* calcium mercury germanide (Ca₂Hg₃Ge) [No. 166]: PBEsol volume 23.7 Å³/atom
* Eu-Pt compound EuPt₃ [No. 225]: PBEsol volume 17.8 Å³/atom
* C₄Ge₂Si₅Sn [No. 8], +2.25% biaxial strain parallel to (010): r2SCAN volume 14.8 Å³/atom
* wurtzite gallium antimonide [No. 186]: MACE-MPA-0+D3(BJ) (machine-learned potential) volume 28.6 Å³/atom
* tantalum tungsten oxide (TaWO₅) [No. 38]: vdW-DF volume 14.1 Å³/atom
* vanadium aluminum oxide (VAlO₃) [No. 161], spin-polarized, FM: LDA volume 9.0 Å³/atom
* lithium vanadium fluoride (LiVF₄) [No. 88], collinear AFM, moments changing sign from one (001) plane to the next: revPBE (remark: doubtful: it relaxed to a cell whose proportions differ from the given one's by over 8%) volume 11.6 Å³/atom
* CoGePd₃Si₃ [No. 6]: PBE volume 14.7 Å³/atom
* half-Heusler LuNiSb [No. 216]: r2SCAN volume 20.2 Å³/atom [experiment: volume 20.04 Å³/atom (diffraction)]
* strontium zirconium hafnium oxide (Sr₃ZrHf₂O₉) [No. 123], -2.25% biaxial strain parallel to (110): r2SCAN volume 13.6 Å³/atom
* indium gallium aluminum selenide (InGaAl₂Se₆) [No. 8], +1.2% biaxial strain parallel to (001): r2SCAN volume 28.9 Å³/atom
* CCr₂NNbRu [No. 6], +1% biaxial strain parallel to (001): SevenNet-0 (machine-learned potential) (remark: doubtful: it relaxed to a cell whose proportions differ from the given one's by over 8%) volume 11.4 Å³/atom